Calculated properties

## monoclinic ordered Si$_{1.5}$Ge$_{1.5}$N$_4$ (Pm), +1% biaxial strain in the (001) plane, other dimensions held
HSE06@PBE results
calculated min. direct gap: 4.457 eV

## cubic PbZrO3 (Pm-3m)
HSE06 results
calculated min. direct gap: 3.485 eV

## tetragonal ordered Mo$_{0.5}$W$_{0.5}$O$_3$ (P4/mmm)
HSE06@PBE results
calculated min. direct gap: 1.793 eV

## epsilon-InSe
PBE0@PBE results
calculated min. direct gap: 1.559 eV
lab value: band gap 1.31 eV (4 K, near-band-edge photoluminescence peak)

## orthorhombic cadmium zinc telluride (CdZn$_2$Te$_3$) (C222$_1$), +2.25% biaxial strain in the (100) plane
revPBE+D3 results
calculated min. direct gap: 1.044 eV

## monoclinic Bi2 O8 Si1 W1 (Pm)
LDA results
calculated min. direct gap: 1.696 eV

## cubic HfO$_2$
PBE0@PBE results
calculated min. direct gap: 6.323 eV
lab value: HfO2 (phase not stated): smallest direct gap 5.9 eV

## lonsdaleite (C) (P63/mmc)
HSE06@PBE results
calculated min. direct gap: 6.316 eV
lab value: C (diamond, Fd-3m): smallest direct gap 7.3 eV (Γ25'v to Γ15c)

## tetragonal C3 Si1 (P-4m2), +2% biaxial strain in the (001) plane, other dimensions held
GW (G0W0 from PBE) results
calculated min. direct gap: 2.683 eV

## NbVO5 (Cm)
WC results
calculated min. direct gap: 1.858 eV

## tetragonal I2 K2 Na2 O1 (I4/mmm), +3.6% biaxial strain in the (001) plane, other dimensions held
HSE06@PBE results
calculated min. direct gap: 2.927 eV

## ordered HfS$_{0.5}$Se$_{1.5}$, free-standing 2D crystal
rSCAN results
calculated min. direct gap: 1.108 eV

## monoclinic ordered ZrSe$_{0.75}$S$_{1.25}$ (Cm)
PBE+D3(BJ) results
calculated min. direct gap: 0.610 eV

## monoclinic bismuth titanium oxide (Bi$_4$Ti$_3$O$_{12}$) (C2/m), +1.6% biaxial strain in the (001) plane
PBE0 results
calculated min. direct gap: 4.556 eV

## tetragonal bismuth tantalum selenide (BiTaSe$_4$) (I4$_1$/a)
HSE03 results
calculated min. direct gap: 0.883 eV

## tetragonal N8 Si5 Zr1 (I-4), +1.5% biaxial strain in the (001) plane
LDA results
calculated min. direct gap: 3.322 eV

## rhombohedral BaTiO$_3$, +1.6% biaxial strain in the (10-10) plane
WC results
calculated min. direct gap: 2.706 eV
lab value: unstrained BaTiO3 (P4mm): smallest direct gap 3.05 eV (298 K, optical absorption)

## rock-salt SrS (Fm-3m)
r2SCAN results
calculated min. direct gap: 3.384 eV
lab value: smallest direct gap 4.83 eV (NaCl structure, 2 K, at X)

## Li3N (P6/mmm), +3% biaxial strain in the (10-10) plane
PBE0 results
calculated min. direct gap: 2.687 eV

## rhombohedral yttrium indium gallium nitride (YInGa$_2$N$_4$) (R3m)
PBEsol results
calculated min. direct gap: 1.336 eV

## ordered AlSe$_{0.5}$S$_{0.5}$, free-standing 2D crystal, -2% biaxial strain in its plane
HSE06@PBE results
calculated min. direct gap: 3.515 eV

## WMoSTe3 (P3m1)
rev-vdW-DF2 results
calculated min. direct gap: 0.787 eV

## orthorhombic I1 S1 Sb1 (Pnma), -1% biaxial strain in the (001) plane
PBE+D3(BJ) results
calculated min. direct gap: 1.647 eV
lab value: unstrained I1 S1 Sb1 (paraelectric, Pnma): smallest direct gap 1.88 eV (along c, 298 K, E parallel to c, absorption edge)

## monoclinic scandium aluminum indium nitride (Sc$_3$Al$_2$InN$_6$) (C2/m), +3% biaxial strain in the (001) plane, other dimensions held
PBE0 results
calculated min. direct gap: 2.715 eV